Computed values

According to HSE06, RuSn2 in I4/mcm, No. 140 has a V/N of 19.3 Å³ per atom. As measured, it has a volume of 19.37 Å³/atom (diffraction).

At the r²SCAN level, ordered In0.5Ga0.5P0.25Sb0.75 in Cm, No. 8 (under 4.5 GPa) shows a V/N of 27.5 Å³ per atom.

At the Stillinger-Weber (force field) level, Cd5SSeTe3 in R3m (+0.8% uniaxial strain along [0001]) shows a V/N of 30.8 Å³ per atom.

According to HSE03+SOC, TiGa2Al in I-4m2, No. 119 has a V/N of 15.6 Å³ per atom.

According to r²SCAN, CoNi3Te4O4 in I4mm, No. 107 (remark: doubtful) has a V/N of 18.1 Å³ per atom.

At the LDA level, Sr6SnPbNF in F-43m, No. 216 shows a V/N of 26.6 Å³ per atom.

At the r²SCAN level, L12 Ni3Mn shows a V/N of 11.2 Å³ per atom. Experimentally, Ni3Mn (Pm-3m) has a volume of 11.60 Å³/atom (diffraction).

At the MS-PBEl level, ordered Sr0.75Ca0.25S in Cmmm, No. 65 shows a V/N of 27.3 Å³ per atom.